Simulation summary

When Ti$_5$In (P-62m) (-1% biaxial strain parallel to (0001)) is calculated with r²SCAN, the a-axis lattice constant is 5.048 Å, the cell length c is 4.787 Å, the volumetric mass density is 5.566 g/cm3, the mean NN distance is 2.893 Å, the shortest Ti–neighbor distance in the first coordination shell is 2.873 Å and the maximum distance from Ti to its first-shell neighbors is 2.936 Å.
We ran r²SCAN on scheelite-type lutetium vanadate (+3% [100]/[001] shear strain) and found that its static relative permittivity is 16.
When La$_3$Bi$_6$SbAs$_2$ (C2/m) (-0.5% biaxial strain parallel to (010)) is calculated with PBEsol, the volume is 28 Å³ per atom.
We ran r²SCAN on cobalt digermanide (Fm-3m) and found that its volume is 15 Å³ per atom.
We ran r²SCAN on NiRh2Al3 (P-3m1) and found that its volumetric mass density is 7.450 g/cm3, its mean NN distance is 2.530 Å, its a-axis lattice constant is 4.169 Å, its cell length c is 5.115 Å and its average distance from the Rh site to its 8 nearest neighbors is 2.558 Å.
We ran LDA on TeSe$_2$ (C2) (remark: doubtful: it relaxed to a cell whose proportions differ from the given one's by over 8%) and found that its volume is 26 Å³ per atom.
When Mo$_4$CoSi (I422) is calculated with PBEsol, the volume is 14 Å³ per atom.
We ran PBEsol on PtAu$_2$ (C2/m) (-1.2% strain applied along the [100] axis) and found that its lowest Γ-point phonon frequency excluding acoustic modes (imaginary reported as negative) is 78.93 cm⁻¹.
When Rh$_2$ZnAl (Fm-3m) (under uniaxial strain of +2% in the [001] direction, other dimensions fixed) is calculated with PBEsol, the lowest Γ-point phonon frequency excluding acoustic modes (imaginary reported as negative) is 182.9 cm⁻¹.
We ran optB86b-vdW on VZrSnSe$_6$ (R3) (remark: doubtful: it includes the strain energy of another functional's geometry) and found that its formation energy per atom is -0.7 eV/atom.
When HfZrCN (Pmn21) is calculated with r²SCAN, the formation energy per atom is -1.1 eV/atom.
We ran SevenNet-l3i5 (machine-learned potential) on ScHfIr$_2$ (P4/mmm) and found that its B$_0$ is 170 GPa.
We ran r2SCAN+D3(BJ)-ATM on CaZnGeSe$_4$ (I-4) and found that its hole effective mass (harmonic mean over directions) is 0.869 m_0.
When Al$_3$PSb$_2$ (P3m1) is calculated with PBEsol (remark: without LO-TO splitting), the ω$_{max}$(Γ) is 427 cm⁻¹.
We ran optB88-vdW on Au3Zn2 (C2/m) and found that its mean density of states in a window of roughly ±0.4 eV centred on E$_F$ is 0.245 states/eV per atom.
We ran r²SCAN on Ti$_3$Sn (Pm-3m) (+1% strain applied along the [111] axis) and found that its a-axis lattice constant is 4.163 Å, its volumetric mass density is 6.036 g/cm3, its mean NN distance is 2.932 Å, its shortest Ti–neighbor distance in the first coordination shell is 2.932 Å, its maximum distance from Ti to its first-shell neighbors is 2.955 Å and its average lateral strain is -0.174 %. Measurements on unstrained Ti3Sn (P63/mmc) find a density of 6 g/cm³.
When CaNi$_2$Ga (P6$_3$/mmc) is calculated with r²SCAN, the e-ph resistivity at 300 K (I ∥ ab) is 9.923 μΩ cm, the c-axis ρ$_e$-ph at 300 K is 49.10 μΩ cm, the electron-phonon mass enhancement parameter λ is 0.349 and the electron MFP at 300 K is 7.816 nm.
We ran r²SCAN on Ti2Co (I4/mmm) (at 4 GPa) and found that its volume is 14 Å³ per atom. Measurements on Ti2Co (Fd-3m) at ambient pressure find a volume of 12.70 Å³/atom (diffraction).
When Rb2TaNbS6 (Imm2) is calculated with optB88-vdW, the formation energy per atom is -1.3 eV/atom.
We ran HSE06@PBE on K$_2$PdSe$_2$ (Immm) (using the K$_2$PdS$_2$ cell parameters) and found that its calculated VBM–CBM gap is 1.5 eV.
We ran HSE06 on ZrCo2Ge (Immm) and found that its mean density of states in a window of roughly ±0.4 eV centred on E$_F$ is 0.266 states/eV per atom, its spin polarisation in the vicinity of the Fermi level is -17.04 % and its maximum atom-resolved spin moment is 1.409 μ_B.
We ran HSE06 on Pb$_3$Zn$_3$SeTe$_5$ (P3m1) (at 1.5 GPa) and found that its calculated VBM–CBM gap is 0.5 eV.
When TlMgGaCl$_6$ (P312) is calculated with r2SCAN+SOC, the volume is 28 Å³ per atom.
We ran PBEsol on LuWO$_4$ (P2/c) (at 10 GPa) and found that its lowest Γ-point phonon frequency excluding acoustic modes (imaginary reported as negative) is 99.23 cm⁻¹.
When Ir$_2$Ag$_5$ (C2/m) is calculated with PET-OMAD-S (machine-learned potential) (remark: without LO-TO splitting), the ω$_{max}$(Γ) is 198 cm⁻¹.
When ScRuNiIn (F-43m) is calculated with GAM (remark: without LO-TO splitting), the ω$_{max}$(Γ) is 247 cm⁻¹.
When V$_2$CrFe (Fm-3m) is calculated with MACE-MPA-0 (machine-learned potential), the formation energy per atom is -0.1 eV/atom.
We ran PBEsol on K$_2$Al$_2$Se$_3$Te (C2) and found that its hole effective mass (harmonic mean over directions) is 0.645 m_0, its Hill-averaged shear modulus G$_H$ is 7.80 GPa, its aggregate Young's modulus Y (VRH) is 21.16 GPa, its Voigt-Reuss-Hill Poisson ratio ν$_{VRH}$ is 0.357 and its longitudinal sound speed in the polycrystalline material is 3.190 km/s.
When Mg$_2$CdZnSe$_4$ (I-42m) (using the Mg$_2$CdZnS$_4$ cell parameters) is calculated with r²SCAN, the mean NN distance is 2.399 Å and the average distance from the Se site to its 4 nearest neighbors is 2.446 Å.
When Cd$_2$SnSiAs$_4$ (I-42m) is calculated with r²SCAN, the a-axis lattice constant is 5.829 Å, the cell length c is 12.28 Å, the volumetric mass density is 5.344 g/cm3 and the mean NN distance is 2.478 Å.
We ran r²SCAN on InGa$_2$Al$_2$N$_5$ (R3m) and found that its effective mass of electrons is 0.22 m_0.
When Zr2AgAl (Pmmm) is calculated with PBEsol, the lowest Γ-point phonon frequency excluding acoustic modes (imaginary reported as negative) is 118.1 cm⁻¹, the electron-phonon mass enhancement parameter λ is 0.592 and the electron MFP at 300 K is 3.848 nm.